We ran PBEsol on FeAsCl (No. 31) (at 7.5 GPa) and found that its calculated smallest direct gap is 0.465 eV.

We ran PBE on In5P2As2Sb (No. 119) and found that its formation energy is -0.19 eV per atom.

We ran MACE-MPA-0 (machine-learned potential) on MgGa2Sb2 (R-3m) (remark: without LO-TO splitting) and found that its highest zone-center phonon is 192 cm⁻¹.

When In2AlSbAs2 (No. 156) (biaxial ε∥ = +1.6%, (0001) plane) is calculated with PBEsol, the lowest optical phonon at the zone centre (negative if imaginary) is 30.90 cm⁻¹.

When a 2D slab of P2Se3 (uniaxial strain of +1% in the sheet plane, transverse to the shortest primitive vector) is calculated with r2SCAN (remark: doubtful: the k-points may have missed a band edge, or a crossing of bands), the ionization energy is 5.61 eV.

We ran PBEsol on Na2CuBr3 (No. 164) (remark: without LO-TO splitting) and found that its highest zone-center phonon is 212 cm⁻¹.

When Ca2In3As3 (P4mm) (+1% uniaxial strain along [110]) is calculated with PBEsol, the mean transverse strain is -0.298 %.

When HfSi2O6 (No. 5) is calculated with PBE, the lowest optical phonon at the zone centre (negative if imaginary) is 71.06 cm⁻¹, the mean electronic relative permittivity is 2.592 and the long-wavelength refractive index (mean over directions) is 1.610.

We ran PET-OMat-S (machine-learned potential) on Zn3Cd (I4/mmm) and found that its volume is 17.2 Å³ per atom.

We ran PBE+D3(BJ) on AlB5N5P (No. 8) and found that its volume is 11.9 Å³ per atom.

We ran PBE on ScZnInO4 (No. 160) and found that its elastic constant C13 is 97.63 GPa, its elastic constant C33 is 179.9 GPa and its elastic constant C44 is 50.18 GPa.

We ran PBE+SOC on a 2D slab of BiSbSTe2 (in-plane strain: -0.5%, biaxial) and found that its electron affinity is 4.66 eV.

When Sc3AlN4 (C2/m) is calculated with PBEsol, the shear modulus (Hill average) is 157.1 GPa, the Young's modulus (Hill average) is 380.3 GPa, the Poisson's ratio (Hill average) is 0.210, the longitudinal speed of sound in a polycrystal is 9.985 km/s and the transverse speed of sound in a polycrystal is 6.046 km/s.

We ran PBEsol on Cu2TlSe2 (No. 139) and found that its resistivity times mean free path, ρλ (along c) is 45.05 10⁻¹⁶ Ω m².

When B8 AlP (biaxial ε∥ = +0.5%, (0001) plane) is calculated with GFN1-xTB (tight binding), the lowest optical phonon at the zone centre (negative if imaginary) is 143.0 cm⁻¹.

We ran PBEsol on CuPt-ordered GaP0.5As0.5 (No. 160) and found that its volume is 21.3 Å³ per atom.

We ran PBE on a 2D slab of AuHO2 (uniaxial strain εxx = -0.75%, x ∥ shortest lattice vector) and found that its energy relative to the unstrained cell is 0.541 meV/atom and its uniaxial stress, positive in tension is -0.636 N/m.

We ran HSE06 on TiSiO4 (P-6m2) and found that its calculated band gap is 5.45 eV.

We ran PBE on WTiO4 (No. 65) (biaxial ε∥ = +1%, (010) plane) and found that its volume is 11.3 Å³ per atom.

When K3Ca2SbO6 (No. 70) is calculated with PBEsol, the formation energy is -2.13 eV per atom.

We ran PET-OMAD-S (machine-learned potential) on Ag2Sb (No. 166) and found that its bulk modulus is 83 GPa.

When ordered Ga0.5Al0.5P (No. 160) (in the unit cell of GaAlAs2) is calculated with PBEsol, the bulk modulus is 49 GPa.

We ran GW (G₀W₀@LDA) on CsAuTe (Pmma) and found that its calculated smallest direct gap is 1.815 eV.

When D022 MoAl3 is calculated with PET-MAD-S 1.6 (machine-learned potential), the volume is 14.8 Å³ per atom. Experimentally, MoAl3 (Cm) has a volume of 15.11 Å³/atom (diffraction).